Calculations on Ni2CoMn (C2/m, no. 12) with DFT (LDA) (remark: doubtful) yield a volume of 10 Å³ per atom. Calculations on Zn2Pb2SbPAs2 (P1) with PET-OMAD-S (machine-learned potential) yield a formation energy of 0.1 eV per atom. With PBEsol+DMFT, we obtain for NiPt4Co2Fe (P2/m, no. 10) a largest lasting moment of a d shell in the paramagnet of 2.634 μB and a largest instantaneous moment of a d shell of 2.860 μB. With HISS+SOC, we obtain for Li2HfF6 (P-31m) (at 3 GPa) a computed band gap of 11.1 eV. With mBJ, we obtain for In2Si2O7 (P21/m) a computed smallest direct gap of 4.699 eV. Calculations on GaIr4La2Ge3 (P-4m2, no. 115) with DFT-r2SCAN yield a formation energy of -0.9 eV per atom. Calculations on IrAlO4 (Pmmm) (Pmmm order with 50% unlike pairs) with MACE-MPA-0 (machine-learned potential) yield a shear modulus (Hill average) of 81.27 GPa, a Young's modulus (Hill average) of 212.9 GPa, a highest zone-centre vibration of the computed cell of 661.4 cm⁻¹, an energy relative to the I41md order of 42.94 meV/atom, a Poisson's ratio (Hill average) of 0.310 and a longitudinal speed of sound in a polycrystal of 6.195 km/s. Calculations on PdCu2In2 (R-3m) with DFT-r2SCAN yield a formation energy of -0.2 eV per atom. In the lab, SnTa2O6 (Cc) at ambient pressure shows a volume of 12.85 Å³/atom (diffraction). Calculations on SnTa2O6 (C2/c, no. 15) (at 10 GPa) with DFT-PBEsol yield a volume of 12 Å³ per atom. With PET-MAD-S 1.6 (machine-learned potential), we obtain for La5SbBi4 (I4/m, no. 87) (+2% uniaxial strain along [001]) a volume of 37 Å³ per atom. With DFT-PBEsol, we obtain for Ag2SiSe3 (Cmc21, no. 36) a transverse speed of sound in a polycrystal of 1.627 km/s and an elastic Debye temperature of 189.5 K. When MoB2 (P6/mmm) is measured, the volume is 8.27 Å³/atom (diffraction). Calculations on alpha-MoB2 with MS-PBEl yield a volume of 9 Å³ per atom.